DFT-r2SCAN gives Rb$_3$TlF$_6$ (No. 139) a mean atomic volume of 22.6 Å³ per atom. As measured, it has a volume of 20.11 Å³/atom (diffraction).
DFT-r2SCAN gives Tl$_2$PbTeBr$_2$ (No. 139) a mean atomic volume of 36.5 Å³ per atom.
r²SCAN+rVV10 predicts that Zr$_2$As$_4$O$_{13}$F$_2$ (No. 5) has a mean atomic volume of 15.9 Å³ per atom.
r²SCAN+rVV10 gives MnSeI (C2/m) a mean atomic volume of 27.2 Å³ per atom.
r²SCAN+rVV10 predicts that antifluorite potassium hexachloropalladate(IV) has a mean atomic volume of 24.8 Å³ per atom. In the lab, it shows a volume of 24.86 Å³/atom (diffraction).
r²SCAN+rVV10 predicts that Ca5B3N6 (Im-3m) has a mean atomic volume of 14.0 Å³ per atom.
DFT-r2SCAN predicts that Ta$_4$V$_5$Cr$_3$ (No. 187) has a mean atomic volume of 14.5 Å³ per atom.
r²SCAN+U gives FeTaO$_4$ (iron(III) tantalate) (No. 12) a mean atomic volume of 12.8 Å³ per atom.